First-principles data

[HSE06+D3(BJ)] PbCdI4 (space group C2/m), point defect Al_Cd, 1 in 6 (remark: doubtful: a missing or small moment may come from starting with too little spin, or none): ΔE_sub = 1.29 eV
[PET-OMat-S (machine-learned potential)] Ba2Cu4GeSb3 (space group P-4m2), point defect Vac_Cu⁰ (site 3 of 3), 30-atom cell, from the pure elements: formation energy = 0.51 eV
[HSE06] Ba2Cu6P3 (space group P-62m), (10-10) surface, 6.7 Å film: work function = 2.31 eV
[r2SCAN] MnN (space group I4/m), (110)-oriented surface, 5.3 Å film: specific surface energy = 0.92 J m-2
[optB86b-vdW] NaAuI4O12 (space group P1): calculated largest energy gap near the Fermi level = 2.323 eV, calculated HOMO-LUMO energy gap ΔE_HL = 2.323 eV [measured: band gap 2.6 eV]
[LDA] MoSSe, point defect P_S in a sheet, 1 in 12: net magnetic moment of the simulation cell (spin only) = 0.937 μ_B, maximum site-projected spin moment = 0.138 μ_B
[rVV10] Sc2BiSbSe6 (space group Cm): bulk modulus K = 38 GPa
[HSE06] YAgS2 (space group P-421m), (001)-oriented surface, 8.2 Å film: calculated electronic band gap = 3.07 eV
[PBEsol] Sc6In2O (space group Fm-3m), Pb substituting for In, 1 in 8: ΔE_sub = 0.15 eV
[r2SCAN] In2Al (space group C2/c): D(E) averaged from about 0.2 eV below to about 0.2 eV above E_F = 0.415 states/eV per atom
[r2SCAN] SrZnO2 (space group P3121), point defect Vac_Sr⁰, 36-atom cell: net magnetic moment of the simulation cell (spin only) = 2 μ_B, maximum site-projected spin moment = 0.181 μ_B
[r2SCAN] Mg2Ir2Ga (space group P4/mbm), point defect Vac_Ga⁰, 40-atom cell, from the pure elements (remark: doubtful): formation energy = 3.99 eV
[r2SCAN] MnAgZn (space group P4/nmm), (110)-oriented surface, 5.9 Å film: work function = 4.54 eV
[MS-PBEl] InAl5N5P (space group P3m1), point defect O_i⁰, 48-atom cell, from the pure elements (remark: doubtful: it includes the strain energy of another functional's geometry): formation energy = -1.81 eV
[r2SCAN] La5Sb3Br (space group P63/mcm), point defect Br_Sb⁰, 36-atom cell: avg. 1NN radial relaxation around the defect (+ outward, − inward) = 0.046 Å, displacement d_max of the most displaced host atom = 0.123 Å
[HSE06] MnNi3Ga (space group C2/c), (010)-oriented surface, 12.9 Å film (remark: doubtful): work function = 3.85 eV
[N12] K3LaF6 (space group C2/m), (010)-oriented surface, 13.3 Å film: electron affinity χ = 2.06 eV
[r2SCAN] α-MoB2 (space group P6/mmm), Pd substituting for Mo, 6.25% Pd: unit cell dimension a = 3.018 Å, c = 3.343 Å, average nearest-neighbor distance at the 12-coordinate dopant site = 2.430 Å, atomic volume change ΔΩ/Ω_0 = 0.660 %
[PBEsol] Fe2Ir3Zn (space group P4/mmm), (101)-oriented surface, 10.4 Å film: work function = 4.67 eV
[HSE06] Sc2Te3 (space group R-3), (11-20)-oriented surface, 14.1 Å film: electron affinity χ = 4.70 eV
[r2SCAN] Ni3Ag6In2 (space group C2/m): D(E) averaged from about 0.4 eV below to about 0.4 eV above E_F = 0.490 states/eV per atom
[LDA] cubic PdSe2, point defect Li_Pd, 1 in 8 (remark: doubtful: it includes the strain energy of another functional's geometry): ΔE_sub = -1.13 eV
[PBEsol] ordered Mg0.25Cd0.75S0.25Te0.75 (space group R3m), (11-20)-oriented surface, 4.5 Å film: electron affinity χ = 3.45 eV
[r2SCAN] SrAgCrTe3 (space group P21/m): net magnetic moment μ = 0.50 Bohr magnetons per atom